First-principles data

- bismuth (P6₃/mmc, hexagonal): PBEsol density of states within about 0.4 eV of the Fermi level 0.620 states/eV per atom, highest zone-centre vibration of the computed cell 62.90 cm⁻¹, energy relative to the R-3m structure 89.62 meV/atom
- ordered In₀.₅Ga₀.₅N (P3m1, trigonal), -1% biaxial strain parallel to (0001): PBEsol on HSE06 bands + spin-orbit coupling electron mobility at 300 K (mean over directions) 1659 cm²/(V s), electron mobility at 300 K (in the strained plane, on average) 1525 cm²/(V s), electron mobility at 300 K (normal to the strained plane) 1927 cm²/(V s), hole mobility at 300 K (mean over directions) 48.22 cm²/(V s), hole mobility at 300 K (in the strained plane, on average) 55.87 cm²/(V s), hole mobility at 300 K (normal to the strained plane) 32.90 cm²/(V s)
- NbTiMo (I4mm, tetragonal): SevenNet-l3i5 (machine-learned potential) (remark: without LO-TO splitting) highest zone-center phonon 203 cm⁻¹
- TiNiSi (F4̄3m, cubic), P = 15 GPa: PET-OMat-S (machine-learned potential) volume 13.3 Å³ per atom; vs measured: TiNiSi (Pnma) at ambient pressure: volume = 13.19 Å³/atom (diffraction)
- cubic magnesium stannide, P = 1 GPa: PBEsol lattice constant a 6.697 Å, density 3.700 g/cm³, mean distance to the nearest neighbour 2.900 Å, shortest distance from Sn to its first shell of neighbours 2.900 Å, longest distance from Sn to its first shell of neighbours 2.900 Å, change in volume -2.178 %; vs measured: Mg2Sn (Fm-3m) at ambient pressure: a = 6.765 Å (300 K); Mg2Sn (antifluorite, Fm-3m) at ambient pressure: density = 3.53 g/cm³
- CaGeN₂ (R3̄m, rhombohedral): r2SCAN volume 17.8 Å³ per atom
- boron thiophosphate (I4̄, tetragonal): r2SCAN (remark: doubtful: it includes the strain energy of another functional's geometry) formation energy -0.37 eV per atom
- zinc-blende magnesium selenide: PBE calculated band gap 2.56 eV; vs measured: band gap = 4.05 eV (zinc blende, 300 K)
- CuAg₃Br₄ (Pm3̄m, cubic): PET-OMAD-S (machine-learned potential) elastic Debye temperature 148.4 K
- LiAlSi (F4̄3m, cubic), +1% biaxial strain parallel to (110): MACE-MPA-0 (machine-learned potential) energy relative to the unstrained cell 1.389 meV/atom, mean in-plane stress, positive in tension 1.271 GPa
- Sr₂PdSe₃ (Immm, orthorhombic): SevenNet-l3i5 (machine-learned potential) (remark: without LO-TO splitting) highest zone-center phonon 189 cm⁻¹
- In4Sb3P (P-43m): PET-OMAD-S (machine-learned potential) shear modulus (Hill average) 19.66 GPa, Young's modulus (Hill average) 51.79 GPa, highest zone-centre vibration of the computed cell 277.2 cm⁻¹, energy of mixing from InP and InSb in the F-43m structure 28.14 meV/atom, Poisson's ratio (Hill average) 0.317, Vickers hardness (empirical estimate) 2.968 GPa